Calculations on FeCoNi (P4/mmm) with PBEsol yield a bulk modulus B of 209 GPa. Measurements on FeCoNi (alloy, Fm-3m) find a bulk modulus of 177 GPa (from single-crystal sound velocities).
With PBEsol, we obtain for V2FeGa (Ama2) a bulk modulus B of 212 GPa.
Calculations on La2AgSn2 (P4/mbm) with PBEsol yield a bulk modulus B of 63 GPa.
Calculations on rhombohedral Cu7Ag2 (R-3) with PBEsol yield a bulk modulus B of 152 GPa.